compound  symmetry  case  method  remark  result  measured
α′-InAg₃  #221  -  r2SCAN+SOC  -  volume 18.3 Å³ per atom  volume 17.79 Å³/atom (diffraction)
Al₂InNAs₂  #8  -  r2SCAN meta-GGA  -  volume 19.3 Å³ per atom  -
ordered InP₀.₄As₀.₆  #160  -  r2SCAN+rVV10  -  hole mass (harmonic mean over directions) 0.084 m_e  -
ordered Al₀.₅In₀.₅N  #31  -  sX-LDA  -  calculated smallest direct gap 1.772 eV  Al0.5In0.5N (alloy, wurtzite, P63mc): optical gap 2.56 eV (film, sputtered on sapphire, degenerate n-type 10^20-10^21 cm-3, Burstein-Moss shifted)
Pd₂B  #58  -3.6% biaxial strain parallel to (100)  HSE06 hybrid DFT  without LO-TO splitting  highest zone-center phonon 621 cm⁻¹  -
TiPdAu  I4mm  -1.5% biaxial strain in the (110) plane  HSE06 hybrid DFT  -  calculated band gap 0.00 eV  -
nickel cyanamide  #166  -1.5% biaxial strain parallel to (0001)  DFT (PBEsol)  -  magnetic moment 0.00 μB per atom  -
ordered Sc₂Hf₀.₅Ti₀.₅Ir₃  #12  (100) in-plane biaxial strain of +1%, no out-of-plane cell relaxation  HSE06 hybrid DFT  -  calculated band gap 0.00 eV  -